HISS predicts that Mo1 Zn5 (space group P6̄2m, No. 189) has a lowest ω_opt(Γ) (< 0 if imaginary) of 104.8 cm⁻¹.
PET-OMat-S (machine-learned potential) predicts that Al1 Mn2 V3 (space group P4/mmm, No. 123) has a B_0 of 177 GPa.
PBEsol+D3 predicts that beta-oxygen (O) has a calculated electronic band gap of 1.42 eV.
vdW-DF3-opt1 gives ordered InTe₀.₅Se₀.₂₅S₀.₂₅ (space group R3m, No. 160) ((0001) plane strained biaxially by +0.75%) an E_strained − E_unstrained of 0.579 meV atom⁻¹ and a mean in-plane normal stress in the tension-positive convention of 0.451 GPa.
r2SCAN gives Ag2 Hf1 O6 Se1 (space group R3, No. 146) (lattice fixed to that of Ag₂HfTeO₆) a calculated electronic band gap of 0.53 eV.
CHGNet 0.3.0 (machine-learned potential) gives Gd2B3C2 (space group Cmmm) (+1.5% uniaxial strain along [001]) a volume of 12.4 Å^3/atom.
MS0 gives MgZnGa (space group I4mm) (remark: doubtful: it relaxed to a cell whose proportions differ from the given one's by over 8%) a density of states N(E) averaged over approximately E_F ± 0.2 eV of 0.304 states/eV per atom and a Fermi velocity averaged over the Fermi surface of 12.84 10⁵ m/s.
PBEsol+SOC predicts that Co1 Ni2 O6 Ta1 (space group R3, No. 146) has a net magnetic moment μ of 0.40 μ_B/atom.
r²SCAN+rVV10 predicts that ordered Sc₂Se₀.₅S₀.₅Te₂ (space group Pm, No. 6) (remark: doubtful: it includes the strain energy of another functional's geometry) has a formation energy from the elements of -1.59 eV per atom.
PET-OMat-S (machine-learned potential) gives Au1 In1 Sb4 Sn4 (space group P2, No. 3) a formation energy from the elements of 0.07 eV per atom.
r2SCAN gives CsRbOsO4 (space group I-4) a volume of 26.9 Å^3/atom.
HSE06 predicts that Al2 Fe9 Ga1 (space group C2/m, No. 12) (ordered C2/m structure) has a calculated electronic band gap of 0.00 eV.
r2SCAN predicts that AgAuCdSiS4 (space group I-4) has a CBM effective mass of 0.18 m_0.
SCAN gives ordered Cs₀.₅K₀.₅Te₀.₅Se₀.₅ (space group P3m1, No. 156) (uniaxial strain ∥ [112̄0]: -1.2%) a CBM effective mass of 0.37 m_0.
HSE06+D3 gives C₇H₆Cl₄N₂O₂ (space group Cc, No. 9) (under 8 GPa) (remark: doubtful) a CBM effective mass of 2.64 m_0.
r2SCAN gives Ag2 Au1 (space group P3̄m1, No. 164) a mass per unit volume of 13.14 g/cm3, a mean nearest-neighbor separation of 2.889 Å, an a-axis lattice constant of 2.913 Å, a length of lattice vector c of 7.097 Å and a mean distance between the silver site and the 12 closest atoms of 2.904 Å.
PBEsol predicts that Ag3 Au1 Cu16 Hf4 (space group P4̄3m, No. 215) has a density of states N(E) averaged over approximately E_F ± 0.4 eV of 0.436 states/eV per atom.
r2SCAN predicts that H3 Se2 (space group P1, No. 1) (remark: doubtful) has a hole effective mass m_h* harmonically averaged over directions of 2.747 m_0.
PBEsol gives Hf1 Ir1 (space group P4/mmm, No. 123) (lattice fixed to that of NbIr) an elastic modulus C13 of 276.1 GPa, an elastic modulus C33 of 415.9 GPa, an elastic modulus C44 of 71.03 GPa, a Voigt-Reuss-Hill Poisson ratio ν_VRH of 0.401, a polycrystalline P-wave velocity of 4.490 km s⁻¹ and a speed of sound (shear waves, polycrystal) of 1.822 km s⁻¹.
r²SCAN+rVV10 predicts that Hf3SSe3Te2 (space group Cm) (-1.5% uniaxial strain along [010]) has a maximum distance from S to its first-shell neighbors of 2.549 Å and an avg. transverse strain ε_T of 0.286 %.
LDA gives Al1 In2 Ni1 O6 (space group R3, No. 146) (remark: doubtful: it includes the strain energy of another functional's geometry) a formation energy from the elements of -2.00 eV per atom.
HSE06 gives cubic Ba₂BiTaO₆ (space group Fm3̄m, No. 225) (under 10 GPa) a calculated electronic band gap of 3.47 eV. In the lab, Ba2BiTaO6 (R-3) shows a band gap of 3.2 eV (film, 40 nm, optical absorption).
TASK predicts that chromium monocarbide (space group I4₁/amd, No. 141) (remark: doubtful: the cell's symmetry or starting geometry may have kept it from a lower structure) has a net magnetic moment μ of 0.83 μ_B/atom.
rev-vdW-DF2 predicts that Cu1 Fe1 O3 (space group R3̄, No. 148) has a net magnetic moment μ of 0.00 μ_B/atom.
HISS gives ordered Ta₀.₅Nb₀.₅NiSi (space group Pmn2₁, No. 31) (under 8 GPa) a density of states N(E) averaged over approximately E_F ± 0.4 eV of 0.350 states/eV per atom.
r2SCAN gives LuTaS4 (space group P2/c) a volume of 21.2 Å^3/atom.
PET-MAD-S 1.6 (machine-learned potential) predicts that Ge1 Nb1 Ni1 (space group Pnma, No. 62) ((001) plane strained biaxially by +2%) has an E_strained − E_unstrained of 9.760 meV atom⁻¹ and a mean in-plane normal stress in the tension-positive convention of 5.409 GPa.
MS2 gives anti-CdI2-type tantalum hemicarbide (remark: doubtful: the k-mesh, or the interpolation on it, may be too coarse) a density of states N(E) averaged over approximately E_F ± 0.2 eV of 0.241 states/eV per atom.
SevenNet-0 (machine-learned potential) predicts that Fe1 O6 Pt1 Sr2 (space group R3̄, No. 148) has a B_0 of 148 GPa.
PET-MAD-S 1.6 (machine-learned potential) gives Ta2 W5 (space group R3̄m, No. 166) a B_0 of 205 GPa.
r2SCAN gives TaNb2MoW12 (space group Fmmm) (at 12 GPa) a maximum distance from Ta to its first-shell neighbors of 2.729 Å and a volumetric strain of -3.772 %.
PBEsol gives As1 Au1 Sb1 (space group P2₁3, No. 198) (lattice fixed to that of AuBiAs) a calculated electronic band gap of 0.00 eV.